Compound; Symmetry; System; Method; Remark; Result; measured
A15 Mo3Os; Pm-3n; Ru substituting for Os, 1 in 8; GGA-PBEsol; -; "a 4.941 Å; average nearest-neighbor distance at the 12-coordinate dopant site 2.762 Å; relative change in volume per atom -0.094 %"; -
(100)-oriented orthorhombic perovskite CaO₃Zr surface; -; 8.7 Å slab; DFT-LDA; -; calculated E_g (direct) 3.736 eV; -
tetragonal ordered RuGe₀.₅Si₀.₅; P4/mmm, No. 123; -; PET-OMat-S (machine-learned potential); -; ΔH_f -0.41 eV per atom; -
In3Al3SbP2As3; P31m; (10-10) surface, 6.2 Å film; r²SCAN; -; ionization potential (IP) 5.51 eV; -
In3As2Sb; P1; -; r²SCAN; -; calculated highest occupied to lowest unoccupied eigenvalue gap 0.000 eV; -
(001)-oriented scheelite GeO₄Zr surface; -; 7.9 Å slab; GGA-PBE; doubtful: it includes the strain energy of another functional's geometry; specific surface energy 0.80 J m⁻²; -
(101)-oriented tetragonal CdIn₂Se₄ surface; I4̄2m, No. 121; 5.2 Å slab; PBE+D3; -; ionization potential (IP) 6.18 eV; -
orthorhombic Au₂Ge₂Sr; Fmmm, No. 69; -; r²SCAN; -; cell volume per atom 21.4 Å³/atom; Au2Ge2Sr (I4/mmm): volume = 21.05 Å³/atom (diffraction)
rhombohedral Bi₂FeO₆Ru; R3, No. 146; -; GGA-PBEsol; -; ΔH_f -1.15 eV per atom; -
tetragonal Na₂OSe; P4/mmm, No. 123; -; GGA-PBE; -; calculated band gap 0.00 eV; -
trigonal ordered Mg₀.₂₅Zn₀.₇₅O; P3m1, No. 156; F-for-O substitution (site 2 of 4), 1/16 substitution; SevenNet-0+D3(BJ) (machine-learned potential); -; ΔE_sub 0.41 eV; -
monoclinic ordered Mg₀.₅Zn₀.₅O; Cm, No. 8; Y-for-Mg substitution (site 1 of 2), 1/9 substitution; DFT-LDA; doubtful: it includes the strain energy of another functional's geometry; ΔE_sub -0.99 eV; -
MnP-type IrSi; -; -; r2SCAN+SOC; -; average DOS within approximately ±0.2 eV of the Fermi level 0.373 states/eV per atom; -
trigonal Pt₂Si; P31m, No. 157; Sb-for-Si substitution (9-fold site), 1/9 substitution; GGA-PBEsol; -; average DOS within approximately ±0.4 eV of the Fermi level 0.153 states/eV per atom; -
B20 MnSi; -; -; r2SCAN+rVV10; -; net magnetic moment μ 0.98 μ_B/atom; saturation moment per atom = 0.2 μB (below Curie temperature)
cubic CaMg₃O₄; Pm3̄m, No. 221; -; TPSS; doubtful: it includes the strain energy of another functional's geometry; ΔH_f -2.73 eV per atom; -